First-principles data

We ran DFT (PBEsol) on AuCu3In4 in P3m1, #156 and found that its E_f is 0.1 eV per atom.
We ran DFT (PBE) on rhodium sesquioxide (Rh2O3) in R-3c, #167 ((10-10) plane strained biaxially by +1.5%, remaining dimensions unchanged) (remark: doubtful) and found that its electron band mass is 2.40 m_0.
When PbGeSi4N8 in F-43m, #216 is calculated with PET-MAD-S 1.6+D3(BJ) (machine-learned potential), the E_f is -0.6 eV per atom.
We ran HSE06@PBE on α-alane (aluminium hydride) (under uniaxial strain of -1% in the [0001] direction) and found that its calculated min. direct gap is 3.471 eV. Experimentally, unstrained AlH3 (R-3c) has an optical gap of 3.72 eV (powder, UV-vis diffuse reflectance absorption edge).
When monoclinic hafnium dioxide in P2_1/c, #14 is calculated with PBE0, the calculated min. direct gap is 6.451 eV. Experimentally, it has a smallest direct gap of 5.61 eV (monoclinic, powder, 300 K, diffuse reflectance).
When Sn2Ge2SeTe3 in Cm, #8 (under uniaxial strain of -1.6% in the [001] direction) is calculated with DFT (PBE), the calculated E_gap is 0.4 eV.
When Ti2PbSnO6 in Pmm2, #25 is calculated with DFT (PBEsol), the cell volume per atom is 19 A^3/atom.
We ran rev-vdW-DF2 on rhombohedral chromium(III) bromide and found that its cell parameter a is 6.322 Å, its lattice constant c is 18.22 Å, its ρ_calc is 4.609 g/cm3, its average distance from each atom to its closest neighbor is 2.503 Å, its shortest center-to-vertex distance in the Cr coordination polyhedron is 2.503 Å and its distance from Cr to its farthest first-shell neighbor is 2.505 Å. When CrBr3 (R-3) is measured, a = 6.26 Å (hR8) and the density is 4.68 g/cm³.
We ran RPBE on elemental iron (Fe) in Fm-3m, #225 (remark: doubtful) and found that its second-order elastic constant C44 is 238.8 GPa, its VRH Poisson's ratio is 0.239, its longitudinal acoustic velocity (polycrystalline average) is 7.463 km s⁻¹, its isotropic aggregate V_S is 4.369 km s⁻¹ and its θ_D from elastic constants is 659.1 K. As measured, Fe (Im-3m) has a longitudinal speed of sound of 5.85 km/s (plate (bulk) velocity) and a transverse speed of sound of 3224 m/s (293 K). As measured, Fe (α) has a Poisson's ratio of 0.29 (298 K, isotropic solid). As measured, Fe (α, Im-3m) has a Debye temperature of 460 K (calorimetric, specific heat).
When AlB2-type scandium diboride (under uniaxial strain of +2% in the [11-20] direction) is calculated with SevenNet-l3i5 (machine-learned potential), the strain energy E_s is 4.203 meV per atom and the uniaxial normal stress (compression negative) is 6.636 GPa.
When ZnCr2O4 in Fd-3m (spins ferromagnetic) is calculated with revPBE, the maximum local spin moment is 3.041 μ_B.
When TiFe2Co2Ni7 in P-4m2, #115 is calculated with MACE-MPA-0 (machine-learned potential), the E_f is -0.2 eV per atom.
When NaNO2 in Imm2 (+1% uniaxial strain along [010]) is calculated with DFT (PBE), the strain energy E_s is 0.140 meV per atom and the uniaxial normal stress (compression negative) is 0.505 GPa.
We ran HSE06@PBE on Ga2GeSiO7 in Cm and found that its calculated E_gap is 4.2 eV.
We ran DFT-LDA on Mg2GeSiN4 in Pc (+0.75% uniaxial strain along [100]) and found that its cell parameter a is 5.087 Å, its cell length b is 5.347 Å, its lattice constant c is 8.223 Å, its ρ_calc is 3.873 g/cm3, its average distance from each atom to its closest neighbor is 1.834 Å and its shortest center-to-vertex distance in the N coordination polyhedron is 1.738 Å.
When HfZrSiGe in Pm, #6 is calculated with DFT (PBEsol), the E_f is -0.9 eV per atom.